First-principles data

Calculations on Cd replacing Ga (Cd$_{\mathrm{Ga}}$) in K$_{2}$LiGaAs$_{2}$ (space group Cmce, orthorhombic) (1 in every 4 substituted) with PBEsol yield a ΔE$_{sub}$ of 0.84 eV.
With SOGGA, we obtain for Ca$_{3}$RhCu (space group Pmmn, orthorhombic) (remark: doubtful) a near-Fermi-level density of states (DOS, window half-width ≈ 0.2 eV) of 0.560 states/eV per atom.
With r2SCAN+D3(BJ), we obtain for TeP$_{2}$O$_{6}$ClF (space group P3, trigonal) (remark: doubtful: the cell and its end members may not have kept one structure) a mixing energy relative to TeP$_{2}$O$_{6}$F$_{2}$ and TeP$_{2}$O$_{6}$Cl$_{2}$ in the P$\bar{3}$ structure of 2.027 meV atom⁻¹.
Calculations on I substituting for S (site 2 of 3) in AgCu2PS4 (space group Pmn21) (1 in 16) with PBEsol yield a total magnetic moment per cell of 0.998 μB and a highest spin magnetic moment among all atomic sites of 0.183 μB.
With PBEsol, we obtain for TaRhCu$_{3}$Ni (space group R3m, rhombohedral) a calculated bandgap of 0.00 eV.
With HSE12, we obtain for SrSnS$_{2}$ (010) (space group Pmn2$_{1}$, orthorhombic) (thickness t = 11.8 Å) a calculated bandgap of 1.13 eV.
With WC, we obtain for Mg$_{2}$HgZnS$_{4}$ (100) (space group I$\bar{4}$2m, tetragonal) (thickness t = 11.3 Å) a calculated E$_{g}$ (direct) of 2.044 eV.
With r²SCAN, we obtain for TiNb$_{2}$Mo$_{3}$ (110) (space group P4/mmm, tetragonal) (thickness t = 6.7 Å) (remark: doubtful) a near-Fermi-level density of states (DOS, window half-width ≈ 0.2 eV) of 1.013 states/eV per atom.
With PBEsol, we obtain for La$_{2}$RhAl$_{4}$Ge$_{2}$ (100) (space group I4/mmm, tetragonal) (thickness t = 6.4 Å) a vacuum work function of 3.75 eV.
With r²SCAN, we obtain for Pd$_{2}$CuAl$_{3}$ (space group P$\bar{3}$m1, trigonal) a lattice parameter along the a axis of 4.270 Å, a c-axis lattice parameter of 5.242 Å, a D$_{calc}$ of 7.168 g/cc, a mean NN distance of 2.596 Å and a minimum interatomic distance of 2.588 Å.
Calculations on MoPd$_{7}$ (space group I4/mmm, tetragonal) with MEAM (force field) yield an elastic tensor component C$_{44}$ of 82.20 GPa, a Poisson's ratio ν$_{H}$ in the Hill approximation of 0.378, a polycrystalline longitudinal sound velocity of 4.888 km/s, a shear sound speed (polycrystalline) of 2.168 km/s and a Debye temperature (elastic) of 296.9 K.
With r2SCANh, we obtain for hexagonal diamond elemental silicon a calculated maximum gap around the Fermi energy of 1.024 eV and a calculated E$_{gap}$ (HOMO-LUMO) of 1.024 eV. Experiment gives Si (P63/mmc) a band gap of 1.2 eV (4-layer polytype, optical transmission).
With r²SCAN, we obtain for a neutral In antisite on the Pd site (In$_{\mathrm{Pd}}$) (site 1 of 4) in Pd$_{9}$CuIn$_{2}$ (space group P4/mmm, tetragonal) (calculated in a cell of 24 atoms) a near-Fermi-level density of states (DOS, window half-width ≈ 0.4 eV) of 0.684 states/eV per atom.
With N12, we obtain for As replacing S (As$_{\mathrm{S}}$) in CsLiFeS$_{2}$ (space group Cmme, orthorhombic) (1 in every 12 substituted) (remark: doubtful: it includes the strain energy of another functional's geometry) a ΔE$_{sub}$ of 1.86 eV.
With HSE06, we obtain for Pb$_{4}$SnS$_{3}$Se$_{2}$ (010) (space group Imm2, orthorhombic) (thickness t = 11.9 Å) a CBM depth below vacuum of 3.01 eV.
Calculations on Sn replacing Si (Sn$_{\mathrm{Si}}$) (next to 3 Pd, 1 Si and 5 Ti) in Ti$_{2}$PdSi$_{2}$ (space group C2/m, monoclinic) (1 in every 12 substituted) with PBEsol yield a ΔE$_{sub}$ of 2.05 eV.
With HISS, we obtain for Na$_{3}$Sr$_{2}$CaSb$_{2}$Bi (010) (space group Amm2, orthorhombic) (thickness t = 20.9 Å) a calculated bandgap of 1.00 eV.
Calculations on the neutral Zn vacancy (V$_{\mathrm{Zn}}$) (site 1 of 3) in CdZnSe$_{2}$ (space group C2, monoclinic) (calculated in a cell of 36 atoms) with AM05 (remark: doubtful: the moment doesn't fit the electron count, so bands are partly filled on this k-mesh) yield a total magnetic moment per cell of 0.924 μB and a highest spin magnetic moment among all atomic sites of 0.204 μB.
With DD-RSH-CAM, we obtain for Rb substituting for Cs in CsKCl2F2 (space group I4mm) (1 in 5) a calculated maximum gap around the Fermi energy of 7.615 eV and a calculated E$_{gap}$ (HOMO-LUMO) of 7.615 eV.
With PBEsol, we obtain for I replacing Se (I$_{\mathrm{Se}}$) (site 2 of 2) in Pb$_{7}$S$_{3}$Se$_{2}$Te$_{2}$ (space group P1, triclinic) (1 in every 4 substituted) a lattice parameter along the a axis of 4.398 Å, a b-axis length of 9.720 Å, a c-axis lattice parameter of 10.62 Å, an average distance from the impurity site to the 6 nearest atoms of 3.274 Å and a relative change in mean atomic volume of 2.070 %.
Calculations on Sc replacing W (Sc$_{\mathrm{W}}$) (site 2 of 2) in Nb$_{2}$W$_{2}$S$_{7}$Te (space group P3m1, trigonal) (1 in every 6 substituted) with r2SCAN+D3(BJ)-ATM yield a ΔE$_{sub}$ of -1.29 eV.
With HSE06, we obtain for Al$_{5}$NP$_{4}$ (space group I$\bar{4}$, tetragonal) a calculated maximum gap around the Fermi energy of 2.220 eV and a calculated E$_{gap}$ (HOMO-LUMO) of 2.220 eV.
Calculations on calcium-intercalated graphite (CaC$_{6}$) with PBEsol yield a cell volume per atom of 10.3 Å^3/atom.
With PET-OMAD-S (machine-learned potential), we obtain for Ag$_{2}$SiSe$_{3}$ (010) (space group Cmc2$_{1}$, orthorhombic) (thickness t = 10.8 Å) a γ$_{surf}$ of 0.18 J m⁻².